Simulation summary

| Compound | Space group | System | Theory | Result | experiment |
|---|---|---|---|---|---|
| Sn2GeSiO8 | C2/m | - | r²SCAN | calculated direct band gap 2.266 eV | - |
| YSH | No. 194 | - | HSE06 | calculated direct band gap 2.860 eV | - |
| ordered Al$_{0.25}$Ga$_{0.75}$N | No. 121 | - | v2-sregTM | calculated direct band gap 2.514 eV | Al0.25Ga0.75N (alloy, P63mc): band gap = 3.95 eV (film, 106 nm, 300 K, spectroscopic ellipsometry) |
| KAuO$_2$ | No. 12 | - | HSE06 | calculated direct band gap 3.594 eV; median photon energy hν for optical transitions 8.047 eV | - |
| CdGa$_2$Se$_2$Te$_2$ | No. 5 | - | HSE06 | calculated direct band gap 1.935 eV | - |
| ScInF4 | C2/c | - | PBEsol | calculated direct band gap 2.772 eV | - |
| BeMg3SeTeS2 | Cm, monoclinic | -1.6% uniaxial deformation along [010] | HSE06 | calculated direct band gap 3.338 eV | - |
| MgGaNO | No. 29 | - | HSE06 | calculated direct band gap 3.461 eV | - |
| ordered Ga$_{0.25}$Al$_{0.75}$N | No. 160 | at 8 gigapascals | evGW0@PBEsol | calculated direct band gap 5.051 eV | Ga0.25Al0.75N (alloy, wurtzite, P63mc): band gap = 5.25 eV (film, 300 K, deep-UV photoluminescence) |
| C | Fd-3m | -0.5% uniaxial strain along [110] | DD-RSH-CAM | calculated direct band gap 7.580 eV | unstrained C (Fd-3m): smallest direct gap = 7.3 eV (ultraviolet reflectance with Kramers-Kronig analysis) |
| SrMg$_2$SbBi | No. 156 | - | DD-RSH-CAM | calculated direct band gap 1.587 eV | - |
| B-type Sc$_2$O$_3$ | - | under uniaxial strain of +1.5% in the [001] direction, other dimensions fixed | HISS | calculated direct band gap 6.343 eV | unstrained Sc2O3 (cubic, Ia-3): band gap = 6.0 eV |
| wurtzite MgTe | - | at 3 gigapascals | PBEsol | calculated direct band gap 2.706 eV | MgTe (β, wurtzite, P63mc) at ambient pressure: band gap = 3.49 eV (direct) |
| HfSnS$_4$ | No. 156 | under uniaxial strain of +4.5% in the [1$\bar{1}$00] direction, other dimensions fixed | SCAN0 | calculated direct band gap 3.612 eV | - |
| RbMgSb | P4/nmm | - | HSE06 | calculated direct band gap 1.691 eV | - |
| CsScSe$_2$ | No. 160 | - | HSE06 | calculated direct band gap 2.797 eV | - |